formula; symmetry; functional; remark; result; measured
WCoGe; P6̄2m; MACE-MPA-0 (machine-learned potential); -; "C44 115.9 GPa; Poisson's ratio (Hill) 0.350; longitudinal acoustic velocity (polycrystalline average) 5.023 km s⁻¹; transverse sound velocity vt of the polycrystalline aggregate 2.412 km s⁻¹; Debye temperature from elastic constants 340.7 K"; -
YCsSe₂; R3̄m; GGA-PBEsol; -; "C44 24.63 GPa; Poisson's ratio (Hill) 0.250; longitudinal acoustic velocity (polycrystalline average) 3.711 km s⁻¹; transverse sound velocity vt of the polycrystalline aggregate 2.143 km s⁻¹; Debye temperature from elastic constants 225.0 K"; -
ZrRh₆Ge₄; P6̄m2; MACE-MPA-0 (machine-learned potential); -; "C44 88.34 GPa; Poisson's ratio (Hill) 0.337"; -
Ag₅Sn; R32; SevenNet-0 (machine-learned potential); -; "C44 14.53 GPa; Poisson's ratio (Hill) 0.410"; -
Na₂HfI₆; R3̄; PET-OMat-S+D3(BJ) (machine-learned potential); -; "C44 6.80 GPa; Poisson's ratio (Hill) 0.257"; -
TiMoCu; P4/nmm; EAM (force field); -; "C44 82.59 GPa; Poisson's ratio (Hill) 0.294; longitudinal acoustic velocity (polycrystalline average) 5.512 km s⁻¹; transverse sound velocity vt of the polycrystalline aggregate 2.975 km s⁻¹; Debye temperature from elastic constants 399.4 K"; -
La2Zr3Zn2; R3m; MACE-MPA-0 (machine-learned potential); -; "C44 17.25 GPa; Poisson's ratio (Hill) 0.326; longitudinal acoustic velocity (polycrystalline average) 3.589 km s⁻¹; transverse sound velocity vt of the polycrystalline aggregate 1.825 km s⁻¹; Debye temperature from elastic constants 209.5 K"; -
Pt2AgS3; P-3m1; GGA-PBEsol; -; "C44 16.69 GPa; frequency of the highest optical mode at Γ in the computed cell 358.6 cm-1; Poisson's ratio (Hill) 0.351; longitudinal acoustic velocity (polycrystalline average) 3.460 km s⁻¹; transverse sound velocity vt of the polycrystalline aggregate 1.658 km s⁻¹; Debye temperature from elastic constants 211.9 K"; -
SnPt₂Se₆; P3̄1m; rev-vdW-DF2; -; "C44 4.50 GPa; Poisson's ratio (Hill) 0.287; hole effective mass (harmonic mean over directions) 0.396 m₀"; -
ZrSnSiGeO₈; I4̄m2; SevenNet-0 (machine-learned potential); -; "C44 69.24 GPa; frequency of the highest optical mode at Γ in the computed cell 924.0 cm-1; Sn₂SiGeO₈–Zr₂SiGeO₈ mixing energy (I4̄m2 endmembers as reference) 8.067 meV atom⁻¹; Poisson's ratio (Hill) 0.314; longitudinal acoustic velocity (polycrystalline average) 7.510 km s⁻¹; transverse sound velocity vt of the polycrystalline aggregate 3.910 km s⁻¹"; -
Co₂AgCu; R3m; PET-OMat-S (machine-learned potential); -; "C44 39.15 GPa; Poisson's ratio (Hill) 0.334; longitudinal acoustic velocity (polycrystalline average) 4.779 km s⁻¹; transverse sound velocity vt of the polycrystalline aggregate 2.387 km s⁻¹; Debye temperature from elastic constants 339.5 K"; -
ordered MgSe₀.₅Te₀.₅; I4̄2d; r²SCAN; -; "C44 22.88 GPa; Poisson's ratio (Hill) 0.339; longitudinal acoustic velocity (polycrystalline average) 4.260 km s⁻¹; transverse sound velocity vt of the polycrystalline aggregate 2.102 km s⁻¹; Debye temperature from elastic constants 226.8 K"; -
Al3GaN4; I-42m; GGA-PBEsol; -; "C44 171.9 GPa; Poisson's ratio (Hill) 0.256; empirical-model Hv 17.46 GPa; longitudinal acoustic velocity (polycrystalline average) 9.374 km s⁻¹; transverse sound velocity vt of the polycrystalline aggregate 5.370 km s⁻¹; Debye temperature from elastic constants 806.1 K"; -
Ru₂Co₇Cu₇; P3m1; MACE-MPA-0 (machine-learned potential); -; "C44 56.78 GPa; Poisson's ratio (Hill) 0.310"; -
RuIr₄; R3̄m; PET-OMAD-S (machine-learned potential); -; "C44 238.2 GPa; Poisson's ratio (Hill) 0.221; longitudinal acoustic velocity (polycrystalline average) 5.864 km s⁻¹; transverse sound velocity vt of the polycrystalline aggregate 3.508 km s⁻¹; Debye temperature from elastic constants 480.7 K"; -
RbKMgH₄; I4mm; PET-MAD-S 1.6 (machine-learned potential); -; "C44 15.48 GPa; Poisson's ratio (Hill) 0.162; longitudinal acoustic velocity (polycrystalline average) 4.645 km s⁻¹; transverse sound velocity vt of the polycrystalline aggregate 2.950 km s⁻¹; Debye temperature from elastic constants 380.8 K"; -
FeNi₇; P6̄m2; EAM (force field); -; "C44 48.84 GPa; Poisson's ratio (Hill) 0.309"; -
Sc₂AlN; P6₃/mmc; PET-OMAD-S (machine-learned potential); -; "C44 61.95 GPa; Poisson's ratio (Hill) 0.231"; -
GaN; -; GGA-PBEsol; -; "C44 92.07 GPa; Poisson's ratio (Hill) 0.259; longitudinal acoustic velocity (polycrystalline average) 7.368 km s⁻¹; transverse sound velocity vt of the polycrystalline aggregate 4.202 km s⁻¹; Debye temperature from elastic constants 618.5 K"; C44 105 GPa (wurtzite), Poisson's ratio 0.255 (isotropic average of measured elastic constants), longitudinal speed of sound 7.799 km/s (single crystal, average of measured single-crystal elastic constants), transverse speed of sound 4.444 km/s (single crystal, average of measured single-crystal elastic constants), Debye temperature 600 K (wurtzite)
BaMgO₂; P3₁21; SevenNet-0 (machine-learned potential); -; "C44 41.02 GPa; Poisson's ratio (Hill) 0.287; longitudinal acoustic velocity (polycrystalline average) 5.216 km s⁻¹; transverse sound velocity vt of the polycrystalline aggregate 2.850 km s⁻¹; Debye temperature from elastic constants 363.2 K"; -
SrCa₂O₃; P3̄m1; MACE-MPA-0+D3(BJ) (machine-learned potential); -; "C44 75.01 GPa; Poisson's ratio (Hill) 0.222; longitudinal acoustic velocity (polycrystalline average) 7.101 km s⁻¹; transverse sound velocity vt of the polycrystalline aggregate 4.247 km s⁻¹; Debye temperature from elastic constants 569.7 K"; -
Fe3Pt; I4/mmm; MACE-MPA-0 (machine-learned potential); doubtful: it relaxed to a cell whose proportions differ from the given one's by over 8%; "C44 101.3 GPa; Poisson's ratio (Hill) 0.395"; -
Cd4SSe2Te; I-42m; PET-OMAD-S (machine-learned potential); -; "C44 21.29 GPa; Poisson's ratio (Hill) 0.368; longitudinal acoustic velocity (polycrystalline average) 3.510 km s⁻¹; transverse sound velocity vt of the polycrystalline aggregate 1.606 km s⁻¹; Debye temperature from elastic constants 176.2 K"; -
AgBi₃Te₄; I4/mmm; MACE-MPA-0 (machine-learned potential); -; "C44 6.41 GPa; frequency of the highest optical mode at Γ in the computed cell 96.89 cm-1; Poisson's ratio (Hill) 0.343; longitudinal acoustic velocity (polycrystalline average) 2.673 km s⁻¹; transverse sound velocity vt of the polycrystalline aggregate 1.307 km s⁻¹; Debye temperature from elastic constants 136.7 K"; -